First-principles data

Q: What does DFT-r2SCAN give for Ca4AsPO (I4mm) (remark: without LO-TO splitting)?
A: The highest optical phonon frequency at Γ is 445 cm-1.

Q: What does DFT-r2SCAN give for AlIrF6 (R-3) (remark: without LO-TO splitting)?
A: The highest optical phonon frequency at Γ is 668 cm-1.

Q: What does DFT-r2SCAN give for TlBe2(BO3)F2 (R32) (remark: without LO-TO splitting)?
A: The highest optical phonon frequency at Γ is 1306 cm-1.

Task: estimate the DFT-r2SCAN result for La8MgAl7O24 (Pm-3m) (remark: has imaginary modes; without LO-TO splitting).
Answer: highest optical phonon frequency at Γ 778 cm-1

Task: estimate the DFT-r2SCAN result for AuScAs2O7 (C2) (remark: has imaginary modes; without LO-TO splitting).
Answer: highest optical phonon frequency at Γ 906 cm-1

Q: What does DFT-r2SCAN give for SrCaN4 (C2) (remark: without LO-TO splitting)?
A: The highest optical phonon frequency at Γ is 1544 cm-1.

Task: estimate the DFT-r2SCAN result for SrYAuS3 (Cmcm) (remark: has imaginary modes; without LO-TO splitting).
Answer: highest optical phonon frequency at Γ 306 cm-1

Q: What does DFT-r2SCAN give for Ca2BiO2(AsO4) (Cmc2_1) (remark: without LO-TO splitting)?
A: The highest optical phonon frequency at Γ is 826 cm-1.

Q: What does DFT-r2SCAN give for Cs2CdV2O6Cl2 (Cm) (remark: without LO-TO splitting)?
A: The highest optical phonon frequency at Γ is 995 cm-1.

Q: What does DFT-r2SCAN give for hexagonal gadolinium trihydroxide (remark: without LO-TO splitting)?
A: The highest optical phonon frequency at Γ is 3797 cm-1.
In the lab, Gd(OH)3 (P63/m) shows a highest zone-centre phonon of 3615 cm⁻¹ (nanostructure, FTIR).

Task: estimate the r2SCAN+rVV10 result for MnAl2Te4 (I-4) (remark: without LO-TO splitting).
Answer: highest optical phonon frequency at Γ 325 cm-1

Q: What does DFT-r2SCAN give for In2RhS4 (Imma) (remark: without LO-TO splitting)?
A: The highest optical phonon frequency at Γ is 349 cm-1.

Q: What does DFT-r2SCAN give for Ba2LuTaO6 (Fm-3m) (remark: has imaginary modes; without LO-TO splitting)?
A: The highest optical phonon frequency at Γ is 825 cm-1.

Q: What does r2SCAN+U give for BaTi8O16 (P-1) (remark: without LO-TO splitting)?
A: The highest optical phonon frequency at Γ is 775 cm-1.

Q: What does DFT-r2SCAN give for Ti5VC6 (C2/m) (remark: without LO-TO splitting)?
A: The highest optical phonon frequency at Γ is 749 cm-1.

Q: What does r2SCAN+U give for BiFeO4 (I4_1/a) (remark: has imaginary modes; without LO-TO splitting)?
A: The highest optical phonon frequency at Γ is 664 cm-1.

Task: estimate the DFT-r2SCAN result for LaY3Sc4O12 (Pm) (remark: without LO-TO splitting).
Answer: highest optical phonon frequency at Γ 666 cm-1

Task: estimate the DFT-r2SCAN result for elemental ruthenium (Ru) (P6_3/mmc) (remark: without LO-TO splitting).
Answer: highest optical phonon frequency at Γ 231 cm-1

Q: What does DFT-r2SCAN give for Sm3RuO7 (Amm2) (remark: without LO-TO splitting)?
A: The highest optical phonon frequency at Γ is 763 cm-1.

Q: What does DFT-r2SCAN give for La3NbO7 (C222_1) (remark: has imaginary modes; without LO-TO splitting)?
A: The highest optical phonon frequency at Γ is 784 cm-1.

Q: What does DFT-r2SCAN give for silver(II) pyrosulfate (AgS2O7) (P-1) (remark: without LO-TO splitting)?
A: The highest optical phonon frequency at Γ is 1336 cm-1.

Task: estimate the r2SCAN+rVV10 result for LiC3O3N3H3Cl (R3m) (remark: without LO-TO splitting).
Answer: highest optical phonon frequency at Γ 3200 cm-1

Q: What does DFT-r2SCAN give for α-tin difluoride (C2/c) (remark: without LO-TO splitting)?
A: The highest optical phonon frequency at Γ is 475 cm-1.

Task: estimate the DFT-r2SCAN result for AlPO4 (P21) (remark: without LO-TO splitting).
Answer: highest optical phonon frequency at Γ 1263 cm-1

Task: estimate the DFT-r2SCAN result for Ca5Ge3H (I4/mcm) (remark: without LO-TO splitting).
Answer: highest optical phonon frequency at Γ 894 cm-1

Q: What does r2SCAN+rVV10 give for monoclinic potassium hexabromotellurate(IV) (remark: without LO-TO splitting)?
A: The highest optical phonon frequency at Γ is 194 cm-1.

Task: estimate the r2SCAN+rVV10 result for Sr2BiGaSe5 (Cmc2_1) (remark: without LO-TO splitting).
Answer: highest optical phonon frequency at Γ 283 cm-1

Q: What does r2SCAN+U give for BaLa2FeS5 (I4/mcm) (remark: without LO-TO splitting)?
A: The highest optical phonon frequency at Γ is 363 cm-1.

Task: estimate the r2SCAN+rVV10 result for BaAgTeF (P4/nmm) (remark: without LO-TO splitting).
Answer: highest optical phonon frequency at Γ 249 cm-1

Q: What does DFT-r2SCAN give for HfNF (P2_1/c) (remark: without LO-TO splitting)?
A: The highest optical phonon frequency at Γ is 839 cm-1.

Q: What does DFT-r2SCAN give for rubidium hydrogen sulphate (RbHSO4) (P2_1/c) (remark: without LO-TO splitting)?
A: The highest optical phonon frequency at Γ is 2990 cm-1.

Task: estimate the r2SCAN+rVV10 result for Fr2S2 (Immm) (remark: without LO-TO splitting).
Answer: highest optical phonon frequency at Γ 482 cm-1